DFT results

HfSn3O8 in Cmmm by GGA-PBEsol => lowest optical phonon frequency at Γ (imaginary shown as negative) 96.80 cm⁻¹, relative permittivity ε_r (electronic contribution, averaged over directions) 4.537, orientationally averaged refractive index in the long-wavelength limit 2.130
Ta₆Te in C2/c by HSE => DOS within ~0.4 eV of E_F 0.456 states/eV per atom
silane in I4̄3m, -2.4% (111) biaxial strain, out-of-plane dimension fixed by LDA (remark: doubtful) => average electron effective mass 0.68 m_e
MgHg₂Hf₃Ti₃Ag₃ in Cmm2, +1% uniaxial deformation along [010] by GGA-PBEsol => DOS within ~0.4 eV of E_F 0.630 states/eV per atom, strain-induced change in total energy 0.303 meV per atom, axial stress under uniaxial loading (tensile positive) 0.730 GPa
Ti₄Rh₄As₃P in Pm by r²SCAN => ρ_calc 8.122 g/cm3, mean nearest-neighbor separation 2.459 Å, lattice parameter a 6.339 Å, lattice parameter b 3.770 Å, c 7.348 Å, angle β between the conventional lattice vectors a and c 90.30 °
Au₂NiSn in P4/nmm by GGA-PBEsol => ρ_calc 14.53 g/cm3, mean nearest-neighbor separation 2.708 Å, lattice parameter a 4.046 Å, c 7.980 Å, first-shell ⟨d⟩ at the Au site 2.933 Å
Co₃Ni₂Cu in P3m1 by r²SCAN (remark: doubtful: it includes the strain energy of another functional's geometry) => formation enthalpy 0.0 eV/atom
Ba₂FeBiO₆ in Fm3̄m by AM05 (remark: not the ground state) => calculated band-gap energy 0.0 eV
AuCuO in P2₁/m, biaxially strained by +0.5% in the (100) plane by GGA-PBEsol => average volume per atom 15 Å^3/atom
bismuth selenide in C2/m by vdW-DF2 => average volume per atom 34 Å^3/atom [experimental value: Bi2Se3 (R-3m): volume 28.38 Å³/atom (diffraction)]
potassium lanthanum sulfide in R3̄m by r²SCAN => elastic constant C13 22.45 GPa, elastic constant C33 56.48 GPa, elastic constant C44 22.64 GPa, ν_H 0.246, longitudinal wave velocity of the polycrystalline aggregate 4.600 km s⁻¹, transverse elastic wave velocity in the polycrystal 2.671 km s⁻¹
MnCoNbSi₂ in I4̄m2 by GGA-PBEsol (remark: not the ground state) => ρ_calc 6.765 g/cm3, mean nearest-neighbor separation 2.362 Å, lattice parameter a 3.572 Å, c 10.12 Å, average distance from the Nb site to its 16 nearest neighbors 2.935 Å
ZrGeO4 in Cmmm by r²SCAN => average electron effective mass 0.39 m_e
In₄BiSe₃ in I4/mmm, keeping the In₄BiTe₃ lattice by HSE => DOS within ~0.2 eV of E_F 0.365 states/eV per atom
C₂₄H₁₆F₄I₂N₂ in P1̄, +1.2% uniaxial deformation along [010] by rVV10 => average volume per atom 11 Å^3/atom [experimental value: unstrained C24H16F4I2N2 (P-1): volume 11.66 Å³/atom (173 K, diffraction)]
silicon carbide in P3m1, -1% uniaxial deformation along [11̄00] by mBJ => calculated direct band gap 3.852 eV [experimental value: unstrained SiC (3C, F-43m): smallest direct gap 6.0 eV (298 K)]